First-principles data

Calculations on orthorhombic Rb2MnS2 [Ibam, orthorhombic] with r2SCAN+rVV10 (remark: not the ground state) yield a calculated widest gap near the Fermi level of 1.995 eV and a calculated gap between filled and empty levels of 1.995 eV. Calculations on CdZnSe2 [P3m1] with r2SCAN meta-GGA yield a calculated widest gap near the Fermi level of 1.188 eV and a calculated gap between filled and empty levels of 1.188 eV. As measured, CdZnSe2 (alloy, F-43m) has a band gap of 2.1 eV (experimental value quoted from Adachi's 2009 compilation). With HSEsol, we obtain for rhombohedral ordered Mg0.5Zn0.5O [R3m, rhombohedral] a calculated widest gap near the Fermi level of 3.294 eV and a calculated gap between filled and empty levels of 3.294 eV. Experiment gives Mg0.5Zn0.5O (alloy, P63mc) a band gap of 4.5 eV (film). Calculations on a tellurium-on-antimony substitution in orthorhombic ordered NaMgSb0.5As0.5 [Pmma, orthorhombic] (1 in 4) with RPBE (remark: doubtful: the moment doesn't fit the electron count, so bands are partly filled on this k-mesh) yield a calculated widest gap near the Fermi level of 1.060 eV and a calculated gap between filled and empty levels of 0.000 eV. Calculations on In4Ga2P3As3 [P1] with HSE06 hybrid DFT yield a calculated widest gap near the Fermi level of 0.864 eV and a calculated gap between filled and empty levels of 0.864 eV. With HSE06@PBE, we obtain for a phosphorus-on-oxygen substitution (site 2 of 10) in monoclinic MgGe2O5 [Pc, monoclinic] (1 in 20) (remark: doubtful) a calculated widest gap near the Fermi level of 1.666 eV. Calculations on a neutral Y vacancy (site 1 of 2) in Y2TaNbO8 [C2] (24-atom cell) with HSE03 yield a calculated widest gap near the Fermi level of 2.431 eV, a calculated gap between filled and empty levels of 0.000 eV, a net spin moment of the cell of 3 μB and a largest spin moment on one atom of 0.615 μB. With PBE+D3(BJ), we obtain for W2S3Se [P3m1] a calculated widest gap near the Fermi level of 0.834 eV and a calculated gap between filled and empty levels of 0.834 eV. With HSE06 hybrid DFT, we obtain for a neutral xenon interstitial defect in orthorhombic HfWO5 [Pmc21, orthorhombic] (28-atom cell) a calculated widest gap near the Fermi level of 3.593 eV and a calculated gap between filled and empty levels of 3.593 eV. With HSE06@PBE, we obtain for Al4SeS3 [P3m1] a calculated widest gap near the Fermi level of 2.012 eV and a calculated gap between filled and empty levels of 2.012 eV. Calculations on a tin-on-indium substitution in monoclinic ordered Sc0.75In0.25N [C2/m, monoclinic] (1 in 6) with WC yield a calculated widest gap near the Fermi level of 0.728 eV and a calculated gap between filled and empty levels of 0.000 eV. Calculations on a scandium-on-strontium substitution in tetragonal Sr2ZrSnO6 [I4/m, tetragonal] (1 in 6) with DFT (PBEsol) (remark: doubtful: the moment doesn't fit the electron count, so bands are partly filled on this k-mesh) yield a calculated widest gap near the Fermi level of 3.918 eV and a calculated gap between filled and empty levels of 0.000 eV. Calculations on a zirconium-on-scandium substitution in tetragonal MgScSe2I [I-4m2, tetragonal] (1 in 5) with SCAN yield a calculated widest gap near the Fermi level of 1.748 eV and a calculated gap between filled and empty levels of 0.309 eV. With HSE06@PBE, we obtain for a neutral Ga-on-In antisite in InGaN2 [P-4m2] (32-atom cell) a calculated widest gap near the Fermi level of 1.206 eV and a calculated gap between filled and empty levels of 1.206 eV. As measured, In0.5Ga0.5N (alloy, wurtzite, P63mc) has a band gap of 1.75 eV (film, 295 K, optical absorption). With HSE06 hybrid DFT, we obtain for cubic BaZrO3 a calculated widest gap near the Fermi level of 4.733 eV and a calculated gap between filled and empty levels of 4.733 eV. In the lab, it shows a band gap of 5.33 eV (cubic perovskite). With DFT (PBEsol), we obtain for Na substituting for Mg in Mg2OsH6 [Fm-3m] (1 in 8) a calculated widest gap near the Fermi level of 3.057 eV and a calculated gap between filled and empty levels of 0.000 eV. Calculations on Sb substituting for As (site 1 of 5) in Ga3Al2As5 [R3m] (1 in 20) with PBE0@PBE yield a calculated widest gap near the Fermi level of 2.161 eV and a calculated gap between filled and empty levels of 2.161 eV. Experiment gives Al0.40Ga0.60As (alloy, F-43m) a band gap of 1.92 eV (film, 296 K, band-edge photoluminescence peak energy, composition by AES). With PBEsol0, we obtain for neutral scandium on the aluminum site (site 4 of 7) in monoclinic ordered Sc0.125Al0.875N [Pm, monoclinic] (32-atom cell) a calculated widest gap near the Fermi level of 5.888 eV and a calculated gap between filled and empty levels of 5.888 eV. Calculations on a neutral tin vacancy in a sheet of SnSe2 (36-atom cell) with DFT (PBE) yield a calculated widest gap near the Fermi level of 0.375 eV and a calculated gap between filled and empty levels of 0.375 eV. With HSE06@PBE, we obtain for trigonal MgZn2S2Se [P3m1, trigonal] (under +1.5% of biaxial strain in the (0001) plane (on the ordered crystal's own axes)) a calculated widest gap near the Fermi level of 2.573 eV and a calculated gap between filled and empty levels of 2.573 eV. Calculations on a phosphorus-on-selenium substitution in hexagonal ordered AlSe0.5S0.5 [P-6m2, hexagonal] (25% P) with r2SCAN+D3(BJ) yield a calculated widest gap near the Fermi level of 0.257 eV and a calculated gap between filled and empty levels of 0.000 eV. With DFT (PBE), we obtain for rhombohedral YLuSe2F2 [R-3m, rhombohedral] a calculated widest gap near the Fermi level of 1.803 eV and a calculated gap between filled and empty levels of 1.803 eV. Calculations on neutral selenium on the molybdenum site (next to 6 S) in hexagonal MoSSe [P-6m2, hexagonal] (under +0.8% of biaxial strain in the (0001) plane, 24-atom cell) with DFT-LDA yield a calculated widest gap near the Fermi level of 0.289 eV and a calculated gap between filled and empty levels of 0.017 eV. Experimentally, MoSSe (Janus 1H monolayer, P3m1) has an optical gap of 1.75 eV (monolayer, 77 K, photoluminescence). With PBE+D3(BJ), we obtain for a sulfur-on-selenium substitution (next to 3 Mo) in hexagonal ordered Mo0.5W0.5Se2 [P-6m2, hexagonal] (1 in 16) a calculated widest gap near the Fermi level of 0.765 eV and a calculated gap between filled and empty levels of 0.765 eV. When Mo0.5W0.5Se2 (monolayer, P63/mmc) is measured, the optical gap is 1.65 eV (monolayer, 12 K, photoluminescence).